r2SCAN+D3(BJ)-ATM gives a neutral O vacancy (V(O)) (site 9 of 9) in O9YZr4 in P1, triclinic (supercell of 28 atoms) a density of states within about 0.4 eV of the Fermi energy of 0.112 states/eV per atom.
AM05 predicts that tetragonal Mg2O4Ti (remark: doubtful: it includes the strain energy of another functional's geometry) has a heat of formation of -2.85 eV atom⁻¹. In experiments on Mg2O4Ti (alloy, Fd-3m), the formation enthalpy is -2163 kJ/mol (298 K, quoted from thermochemical tables).
DFT-HSE06 predicts that CN2Ti6(001) surface in P42/mnm, tetragonal (13.7 Å thick) has a density of states within about 0.2 eV of the Fermi energy of 0.444 states/eV per atom.
r2SCAN+SOC gives Ga2Ir in P-62m, hexagonal a density of states within about 0.4 eV of the Fermi energy of 0.275 states/eV per atom.
DFT-PBEsol predicts that Si2TiZr2(100) surface in P4/mbm, tetragonal (13.6 Å thick) has a density of states within about 0.2 eV of the Fermi energy of 1.062 states/eV per atom.
DFT-r2SCAN gives AlGeP in P3m1, trigonal a V/N of 21.3 Å^3/atom.
HISS predicts that IrLaP2Ru in I-4m2, tetragonal has a calculated bandgap energy of 0.00 eV.
MACE-MPA-0 (machine-learned potential) predicts that Bi2CaO6 in P-31m, trigonal has a bulk modulus of 80 GPa.